Compound  Symmetry  System  Theory  Ionization energy [eV]  measured
orthorhombic TiNbO4 (100) surface  Pmma, #51  thickness t = 7.8 Å  DFT-HSE06  4.36  -
orthorhombic Si2CSn (100) surface  Fmm2, #42  thickness t = 16.5 Å  DFT-r2SCAN  4.86  -
rhombohedral RbAlSbH (11-20) surface  R3m, #160  thickness t = 4.4 Å  DFT-r2SCAN  3.80  -
tetragonal Fe2HfF8 (110) surface  I-42m, #121  thickness t = 10.4 Å  DFT-r2SCAN  5.35  -
InCl3  -  2D sheet  DFT-HSE06  9.19  -
orthorhombic NaCuZrTe3 (100) surface  Pnma, #62  thickness t = 22.1 Å  DFT-HSE06  3.95  -
SnS  I4/m  (100) surface, 5.5 Å film  DFT-PBEsol  4.87  SnS (Pnma): ionisation energy 4.71 eV (single crystal, (100) face, XPS valence band edge and secondary electron cutoff)
monoclinic Cs2BaI4 (010) surface  C2/m, #12  thickness t = 5.1 Å  DFT-HSE06  6.81  -
PuI3  Cmcm  sheet, 1 layer  LDA+U+SOC  5.82  -
monoclinic KNaTl2O2 (010) surface  Cm, #8  thickness t = 3.5 Å  WC  3.05  -
monoclinic LiCdInSe3 (010) surface  Cm, #8  thickness t = 10.5 Å  DFT-PBEsol  5.83  -
monoclinic CdHg2S3 (010) surface  Cc, #9  thickness t = 12.4 Å  HISS+SOC  6.48  -
BaCaAsF  -  (101) thin film, film thickness ~8 Å, plane indexed on the ordered lattice, Cd replacing the outermost Ca atoms  sX-LDA  4.38  -
MgPbBr4  P2/m  sheet, 1 layer  HISS  7.56  -
CsHg2GaTe4  I222  (001) surface, 14.1 Å film  HSEsol  5.81  -
In5Cl3I2  C2/m  (100) surface, 6.3 Å film  DFT-PBEsol  4.76  -